Simulation summary

Q: What does MACE-MPA-0 (machine-learned potential) give for Pb7SnTe8 (Fm-3m)?
A: The v_L (polycrystal) is 2.925 km s⁻¹, the transverse acoustic velocity v_T in polycrystalline form is 1.631 km s⁻¹ and the elastic Debye temperature θ_D is 165.2 K.

Task: estimate the r²SCAN result for Mo2Ir3Au3 (Pmmn).
Answer: density of states N(E) averaged over approximately E_F ± 0.4 eV 0.773 states/eV per atom

Task: estimate the HSE06 result for C4H14F2CoN2O6 (P21/c).
Answer: volume 9 A^3/atom

Task: estimate the HSE06 result for RbTlCu4Cl4I2 (Pm).
Answer: volume 28 A^3/atom

Q: What does r²SCAN give for Ta3Co4Ag (P3m1)?
A: The net magnetic moment μ is 0.8 μ_B/atom.

Q: What does r²SCAN give for Mo3Ir2Ni (P-6m2)?
A: The volume is 14 A^3/atom.

Q: What does PBEsol+SOC give for CaLaFe4Si4 (P4/mmm)?
A: The calculated electronic band gap is 0.0 eV.

Task: estimate the mBEEF result for BaAg2GeS3Se (P21) (-1% biaxial strain in the (100) plane).
Answer: calculated electronic band gap 1.1 eV

Task: estimate the MACE-MPA-0 (machine-learned potential) result for TiAg2Al5 (I4/mmm).
Answer: VRH shear modulus G 42.94 GPa, E_VRH 111.3 GPa, single-crystal elastic constant C11 159.0 GPa, single-crystal elastic constant C12 95.52 GPa, single-crystal elastic constant C13 67.66 GPa and single-crystal elastic constant C33 91.07 GPa

Experiment gives H4CuO2Cl2 (eriochalcite, orthorhombic, Pmna) at ambient pressure a density of 2.51 g/cm³. Experiment gives H4CuO2Cl2 (Pmna) a = 8.055, b = 3.729, c = 7.367 Å (100 K, diffraction, on the paper's own axes).
Q: What does r2SCAN+D3(BJ) give for H4CuO2Cl2 (Pmna) (at 7.5 GPa)?
A: The lattice constant a is 7.633 Å, the lattice parameter b is 3.436 Å, the unit-cell edge length c is 6.769 Å, the crystal density is 3.189 g/cc, the mean nearest-neighbour (NN) spacing is 1.304 Å and the shortest center-to-vertex distance in the Cl coordination polyhedron is 1.980 Å.

Task: estimate the MACE-MPA-0 (machine-learned potential) result for Hf2NbFe4Ge4 (Immm) (remark: without LO-TO splitting).
Answer: top zone-centre optical mode 285 cm-1

Task: estimate the r²SCAN result for CoPt3Ni12 (P4/mmm).
Answer: density of states N(E) averaged over approximately E_F ± 0.4 eV 1.110 states/eV per atom, spin polarisation of the electronic states near the Fermi level -71.10 % and maximum local spin moment 2.036 Bohr magnetons

Q: What does optPBE-vdW give for CoP2O6 (P-31m) (remark: not the ground state)?
A: The VRH shear modulus G is 103.0 GPa, the E_VRH is 260.5 GPa, the single-crystal elastic constant C11 is 462.1 GPa, the single-crystal elastic constant C12 is 167.9 GPa, the single-crystal elastic constant C13 is 69.84 GPa and the single-crystal elastic constant C33 is 242.3 GPa.

Task: estimate the LDA result for Ti2NbMn3 (P4/mmm) (-0.75% uniaxial strain along [001]).
Answer: calculated electronic band gap 0.0 eV

Experimentally, SnS0.75Se0.25 (alloy, orthorhombic, Pnma) has a smallest direct gap of 1.2 eV (film, UV-Vis transmission).
Task: estimate the r2SCAN0 result for Sn4SeS3 (P-1).
Answer: calculated electronic band gap 1.4 eV

Q: What does LDA give for Co2Pt2NiAl (C2/m) (120° magnetic spiral)?
A: The net magnetic moment μ is 0.0 μ_B/atom.

Q: What does r²SCAN give for Ta2Ir5Co (Amm2) (under biaxial strain of -1% in the (001) plane)?
A: The volume is 14 A^3/atom.

Q: What does r2SCAN+D3(BJ) give for AsOFCl2 (P21/c) (pressurized to 1 GPa)?
A: The maximum first-shell bond length around oxygen is 1.619 Å and the dilatation ΔV/V is -7.184 %.

Task: estimate the r²SCAN result for KMgCuSe2 (P2/c).
Answer: directionally averaged hole effective mass (harmonic mean) 1.179 m0

Task: estimate the rVV10 result for C2H6S2 (P212121).
Answer: directionally averaged hole effective mass (harmonic mean) 4.028 m0

Q: What does PBEsol give for scheelite-type KTcO4 ((001) biaxial strain, ε_∥ = +1.6%, ε_⊥ = 0)?
A: The lowest zone-center optical phonon frequency (negative if imaginary) is 62.73 cm-1, the average ε_∞ is 2.747, the n_avg (long-wavelength limit, mean over directions) is 1.657 and the signed birefringence (n_ε − n_ω) is 0.044.

Task: estimate the PBEsol result for Zr2W3Ni (C2) (pressurized to 8 GPa).
Answer: lattice constant a 5.299 Å, lattice parameter b 8.146 Å, unit-cell edge length c 5.204 Å, crystal density 13.62 g/cc and mean nearest-neighbour (NN) spacing 2.671 Å

As measured, unstrained Ag6GeSO8 (I41/amd) has a volume of 14.42 Å³/atom (diffraction).
Task: estimate the r²SCAN result for Ag6GeSO8 (I41/amd) (under biaxial strain of +1% in the (001) plane).
Answer: volume 14 A^3/atom

Task: estimate the PBEsol result for Rb3ErV2O8 (P-3m1) (under biaxial strain of -1.2% in the (11-20) plane) (remark: not the ground state).
Answer: maximum local spin moment 2.876 Bohr magnetons, strain energy 1.553 meV atom⁻¹ and avg. in-plane stress (+ = tension) -1.306 GPa